First-principles data

crystal, space group, measured, method, mean atomic volume [Å^3/atom]
Ta2MoCrN4, P-6m2, -, PET-OMat-S (machine-learned potential), 10.0
Li6AgPdGa4Al6, P-62m, -, HSE06 hybrid DFT, 15.8
Sn2Pb2MgS5, "R3m, no. 160", -, MACE-MPA-0 (machine-learned potential), 24.5
Mo8Ti, "C2/m, no. 12", -, EAM (force field), 15.8
Ni12ZrHfSb2, "I4/mmm, no. 139", -, SevenNet-l3i5 (machine-learned potential), 12.9
PtNi3Pd8Co4, "R3m, no. 160", -, DFT (PBEsol), 13.0
rock-salt gallium phosphide, "Fm-3m, no. 225", GaP (F-43m): volume 20.24 Å³/atom (diffraction), CHGNet 0.3.0 (machine-learned potential), 17.1
Ge2SnSiO8, "P-1, no. 2", -, rigid-ion Morse (force field), 9.7
PdCo3Fe4, "I41/amd, no. 141", -, r2SCAN meta-GGA, 12.1
ScSbSe2S, Pm, -, r2SCAN+D3(BJ), 25.2
vanadium digermanide (VGe2), "Fmmm, no. 69", -, DFT (PBEsol), 14.3
calcium hexafluorotitanate (CaTiF6), "C2/m, no. 12", CaTiF6 (R-3m): volume 16.99 Å³/atom (diffraction), SevenNet-l3i5 (machine-learned potential), 18.1